Calculated properties

Q: What does N12 give for Na substituting for Ba in rhombohedral BaTiO3 (space group R3m) (1 in 9) (remark: doubtful: it includes the strain energy of another functional's geometry)?
A: The substitutional energy is 4.6 eV.

Q: What does DFT-r2SCAN give for a Cl_O center (site 1 of 2) in CaNi4O8 (space group #166) (1 in 16)?
A: The cell parameter a is 5.703 Å, the c is 16.60 Å, the doped-site bond distance d_avg, averaged over the 3 nearest neighbours is 2.488 Å and the relative change in volume per atom is 0.651 %.

Q: What does PET-OMat-S (machine-learned potential) give for the (101) PtGaSi surface (space group #129) (10.1 Å film)?
A: The surface energy per unit area is 0.7 J m-2.

Experimentally, undoped CdAs2 (tetragonal, I4122) has a band gap of 1.0 eV.
Task: estimate the DFT-r2SCAN result for a neutral V_As center (site 1 of 2) in cadmium diarsenide (space group #33) (24-atom cell).
Answer: calculated largest eigenvalue gap in the neighborhood of the Fermi level 0.550 eV and calculated electronic gap between occupied and empty levels 0.000 eV

Q: What does r2SCAN+D3(BJ) give for the (001) WPt12 surface (space group #204) (7.4 Å film)?
A: The density of states N(E) averaged over approximately E_F ± 0.2 eV is 1.050 states/eV per atom.

Task: estimate the HSE06+D3(BJ) result for a Cu_Nb center in 2H-niobium diselenide (1 in 8) (remark: doubtful: the cells may differ in a second way, such as a distortion that only some of them made, so their differences needn't come from the stated change).
Answer: density of states N(E) averaged over approximately E_F ± 0.4 eV 0.357 states/eV per atom

Task: estimate the DFT-PBEsol result for a neutral Al-on-Zr antisite in Zr2AlN (space group R-3m) (52-atom cell, from the pure elements).
Answer: formation enthalpy 2.0 eV

Task: estimate the r2SCAN+rVV10 result for a neutral Mn vacancy in YMn4Al8 (space group I4/mmm) (26-atom cell).
Answer: density of states N(E) averaged over approximately E_F ± 0.4 eV 0.635 states/eV per atom

Task: estimate the DFT-HSE06 result for SnGeSeS (space group #7).
Answer: calculated bandgap 1.2 eV

Q: What does DFT (LDA) give for the (101) Sc4TiIr5 surface (space group #123) (12.2 Å film)?
A: The density of states N(E) averaged over approximately E_F ± 0.2 eV is 0.572 states/eV per atom.

Q: What does DFT-HSE06 give for the (110) PtNi5 surface (space group #123) (10.9 Å film) (remark: doubtful: it includes the strain energy of another functional's geometry)?
A: The surface energy per unit area is 1.3 J m-2.

Q: What does DFT-HSE06 give for the (001) radium telluride surface (space group #225) (10.7 Å film)?
A: The electron affinity (EA) is 2.1 eV.

Task: estimate the r2SCAN+rVV10 result for the (001) TiTaO4 surface (space group #13) (10.0 Å film).
Answer: largest local spin magnetic moment μ_spin 0.780 μ_B

Task: estimate the HISS result for the (010) Ag2CdGeSe3Te surface (space group #8) (12.6 Å film).
Answer: calculated E_g (direct) 1.979 eV

Q: What does DFT-HSE06 give for the (010) surface of Ti7Rh (space group Immm) (11.2 Å film)?
A: The vacuum work function is 4.5 eV.

Q: What does DFT-r2SCAN give for LaY3Co2In2 (space group #8)?
A: The formation energy from the elements is -0.3 eV atom⁻¹.

Q: What does DFT-PBEsol give for an In_W center in alpha-tungstic oxide (space group #130) (1 in 8)?
A: The substitutional energy is 9.1 eV.

Q: What does DFT (LDA) give for a Sc_Ta center (next to 3 Au, 1 Ta and 12 V) in Ta3V8Au (space group #156) (16.7% Sc)?
A: The density of states N(E) averaged over approximately E_F ± 0.4 eV is 1.072 states/eV per atom.

Task: estimate the HSEsol result for the (100) Au3Cu7 surface (space group #12) (6.6 Å film).
Answer: density of states N(E) averaged over approximately E_F ± 0.2 eV 0.248 states/eV per atom

Q: What does HSEsol give for the (001) La2Pd2Au3 surface (space group #12) (13.4 Å film)?
A: The vacuum work function is 4.4 eV.

Q: What does optB86b-vdW give for a neutral Li interstitial in KInP (space group C2/m) (36-atom cell, from the pure elements) (remark: doubtful: it includes the strain energy of another functional's geometry)?
A: The formation enthalpy is 0.6 eV.

Task: estimate the r2SCAN+D3(BJ) result for a sheet of CrSiTe3 (space group R-3) (2 layers).
Answer: avg. NN distance r_NN 2.520 Å, thickness d from the bottommost to the topmost atom 10.44 Å and average layer spacing d_avg 6.975 Å

Task: estimate the DFT-r2SCAN result for the (100) HfZrCoSi2 surface (space group #119) (5.7 Å film).
Answer: density of states N(E) averaged over approximately E_F ± 0.2 eV 0.597 states/eV per atom, spin polarization P close to the Fermi level 14.94 % and largest local spin magnetic moment μ_spin 1.296 μ_B

Q: What does HSE03 give for Te substituting for Se in a sheet of Hf2S3Se (1 in 6)?
A: The electron affinity (EA) is 5.1 eV.

Task: estimate the DFT-r2SCAN result for a slab model of the (110) surface of lead hexafluorozirconate (about 9 Å thick, with H for the outermost F).
Answer: calculated bandgap 3.4 eV

Q: What does DFT-r2SCAN give for a neutral Ta-on-Al antisite in Ta5AlSi2 (space group I4/mcm) (32-atom cell, from the pure elements)?
A: The formation enthalpy is 2.8 eV.

Q: What does v2-sregTM give for a slab model of the (110) surface of MgScZr2 (about 9 Å thick, with Cd for the outermost Mg)?
A: The density of states N(E) averaged over approximately E_F ± 0.2 eV is 1.377 states/eV per atom.

As measured, GaP (F-43m) has a volume of 20.24 Å³/atom (diffraction).
Q: What does DFT-r2SCAN give for rock salt gallium(III) phosphide (space group #225)?
A: The atomic volume is 17 Å³ per atom.

Task: estimate the DFT-PBEsol result for a slab model of the (10-10) surface of triiron aluminide (about 9 Å thick ({10-10} on the underlying hexagonal axes), with Ru for the outermost Fe).
Answer: vacuum work function 4.7 eV

Q: What does DFT-HSE06 give for P substituting for O (site 1 of 4) in Sr2GeO4 (space group P21/c) (1 in 16)?
A: The substitutional energy is 5.6 eV.

Task: estimate the r2SCAN+rVV10 result for the (010) surface of Na3SbCo2O6 (space group C2/m) (9.1 Å film) (remark: doubtful: it includes the strain energy of another functional's geometry).
Answer: surface energy per unit area 0.8 J m-2

Task: estimate the DFT (LDA) result for the (100) Ni4GeSi3 surface (space group #31) (8.3 Å film).
Answer: density of states N(E) averaged over approximately E_F ± 0.2 eV 0.434 states/eV per atom